Computed values

| compound | symmetry | theory | formation energy [eV/atom] | experiment |
|---|---|---|---|---|
| BaSrHgSb2 | P3m1 | PET-OMAD-S (machine-learned potential) | -0.8 | - |
| Y₂Li₂MgSn | P-6m2 | PET-OMat-S (machine-learned potential) | -0.3 | - |
| FePt | Pm-3m | DFT-PBEsol | 0.0 | FePt (P4/mmm): formation enthalpy -45.9 kJ/mol (give or take 0.02) |
| CoAgAl₂ | P4/mmm | rVV10 | -0.3 | - |